Computed values

At the r2SCAN+rVV10 level, Bi2Ge2S5 (P-3m1) shows a crystallographic density Dx of 5.75 g/cm^3, an energy above the lowest-energy combination of other phases of 85 meV/atom and a cohesion energy of 3.48 eV/atom.

At the r2SCAN+rVV10 level, SnC (P-3m1) shows a formation enthalpy of 0.28 eV/atom.

According to r2SCAN, CaIn (Pm-3m) has a crystallographic density Dx of 4.55 g/cm^3, an energy above the lowest-energy combination of other phases of -38 meV/atom, a cohesion energy of 2.83 eV/atom and a density of states at the Fermi energy of 0.42 per eV per atom.

According to r2SCAN, Ca4Nd4Cu3Al2O16 (I4/mmm) has a crystallographic density Dx of 5.71 g/cm^3 and an energy above the lowest-energy combination of other phases of 85 meV/atom.

At the r2SCAN level, Gd2RuO5 (C2) shows a crystallographic density Dx of 7.93 g/cm^3, an energy above the lowest-energy combination of other phases of 127 meV/atom and a cohesion energy of 6.27 eV/atom.

According to r2SCAN, Nd13Co18H24 (P4/mmm) has a formation enthalpy of -0.44 eV/atom.

At the PBEsol+DMFT at 600 K level, La3Cr2N6 (I4/mmm) (double counting: following, bands: pbesol, kelvin: 600) shows a minimum of the magnetic-ion character at the VBM and at the CBM (DMFT, 0 if gapless or if the gap is set by a wide band) of 0.00 %.

According to r2SCAN+U, the (111) facet of FeMoF6 (P2/c) has a surface formation energy of 0.76 J/m2.

According to r2SCAN+U+rVV10, ZrF4 (P2_1/c) (no spin) has a formation enthalpy of -4.06 eV/atom. As measured, ZrF4 (C2/c) has a formation enthalpy of -1911 kJ/mol (298 K, fluorine bomb calorimetry).

At the HSE06 level, ZnCo3S4 (Pmn2_1) shows a calculated minimum direct band gap of 2.82 eV.

According to r2SCAN+U+rVV10, tetragonal FeCr2O4 has a volume per atom of 10.5 Å³/atom. When FeCr2O4 (Fd-3m) is measured, the volume is 10.50 Å³/atom (diffraction).

According to r2SCAN+U, LiZnTiRuO6 (R3) has a magnetic moment per atom of 0.00 μB per atom.